Experimentally, Bi4O7 (P-1) has a band gap of 1.82 eV (powder, UV-vis diffuse reflectance). bismuth oxide (Bi4O7) (space group Cmcm, No. 63) was studied in G0W0 with spin-orbit coupling, where its computed band gap equals 1.62 eV.